DFT (r2SCAN) predicts that Sm2Os2Al (Immm) has a cell volume per atom of 21.4 A^3/atom.
DFT (r2SCAN) predicts that Ti5CuSb3 (P63/mcm) has a cell volume per atom of 17.5 A^3/atom.
r²SCAN+U gives Mg₄V₂O₉ (P3̄c1) a cell volume per atom of 9.9 A^3/atom.
r²SCAN+rVV10 gives VRe₂O₉ (Cmc2₁) a cell volume per atom of 14.8 A^3/atom. In the lab, it shows a volume of 15.43 Å³/atom (293 K, diffraction).
DFT (r2SCAN) gives Sr₂HCl₂F (P4/nmm) a cell volume per atom of 19.7 A^3/atom.
DFT (r2SCAN) predicts that Fe₄Pt₅ (I4/mmm) has a cell volume per atom of 14.2 A^3/atom.
r²SCAN+rVV10 gives chalcopyrite ZnSiAs₂ a cell volume per atom of 21.2 A^3/atom.
DFT (r2SCAN) gives wurtzite MgS a cell volume per atom of 22.7 A^3/atom. As measured, MgS (Fm-3m) has a volume of 17.61 Å³/atom (diffraction).
DFT (r2SCAN) predicts that Pd₄Se (P4̄2₁c) has a cell volume per atom of 15.8 A^3/atom.
HSE06+D3 gives TlTaS3 (Pnma) a cell volume per atom of 22.0 A^3/atom. In experiments on it, the volume is 22.97 Å³/atom (diffraction).
DFT (r2SCAN) gives cubic BaF2 (Fm-3m) a cell volume per atom of 19.8 A^3/atom. Experiment gives it a volume of 19.86 Å³/atom (diffraction).
DFT (r2SCAN) gives Na₂Sc₂Sb₂O (I4/mmm) a cell volume per atom of 22.5 A^3/atom.
r²SCAN+rVV10 predicts that RbScTe₂ (R3̄m) has a cell volume per atom of 33.6 A^3/atom.
r²SCAN+rVV10 gives CuMnP₂Se₆ (P1) a cell volume per atom of 22.6 A^3/atom.
rev-vdW-DF2 gives Sn3Te4 (R-3m) a cell volume per atom of 32.0 A^3/atom.
r²SCAN+rVV10 predicts that SbSe₂ (C2/m) has a cell volume per atom of 27.4 A^3/atom.